DFT results

PET-OMat-S (machine-learned potential) run on Ba4Sn3PbS8 [P1] finished: formation enthalpy = -1.3 eV atom⁻¹
DFT (PBEsol) run on fergusonite LuTaO4 [C2/c], neutral O monovacancy (V(O)) (4-fold site), 24-atom supercell, elemental reference states (remark: doubtful: it includes the strain energy of another functional's geometry) finished: formation energy E_f = 6.4 eV
DFT (PBEsol) run on CdPbSe2 [P4/mmm] finished: electronic density of states near the Fermi level (within about 0.4 eV) = 0.169 states/eV per atom
DFT (PBE) run on YNbO4 [Imm2], (010) surface, 9.9 Å film finished: CBM depth below vacuum = 3.2 eV
DFT (PBEsol) run on AlTaO4 [P2/c], neutral Ta-on-Al antisite, 24-atom cell finished: calculated largest gap near E_F = 3.206 eV, calculated gap between the highest occupied and lowest unoccupied levels = 0.000 eV
r2SCAN+rVV10 run on LaYAl2O6 [R32], Pb dopant on an Al site (Pb(Al)), substituted fraction x = 1/8 finished: net magnetic moment of the simulation cell (spin only) = 1 μB, maximum local spin moment = 0.147 μB
DFT (r2SCAN) run on FeAs2 [Pnnm], (100) surface, 7.9 Å film finished: work function φ = 4.9 eV
DFT (PBEsol) run on (100) InGa2P2As surface [Imm2], 4.0 Å thick finished: CBM depth below vacuum = 3.7 eV
SCAN run on Mo2Ta2S7Se [P3m1], neutral Mo monovacancy (V(Mo)) (site 2 of 2), 36-atom supercell, elemental reference states (remark: doubtful: it includes the strain energy of another functional's geometry) finished: formation energy E_f = 6.1 eV
DFT (LDA) run on sphalerite (ZnS), (110) facet, 3.9 Å thick finished: ionization potential (IP) = 6.3 eV; vs experiment: ionisation energy = 7.5 eV ((110) face, photoemission)
DFT (r2SCAN) run on ThFe3 [R-3m] finished: electronic density of states near the Fermi level (within about 0.4 eV) = 0.856 states/eV per atom, spin polarization P close to the Fermi level = -44.61 %, maximum local spin moment = 2.548 μB
DFT (PBEsol) run on AgCoAl [I4mm], (100) surface, 7.2 Å film finished: average nearest-neighbour interatomic distance = 2.438 angstrom, film thickness measured between the outermost atomic centers = 5.831 angstrom, minimum distance between any two atoms = 2.297 angstrom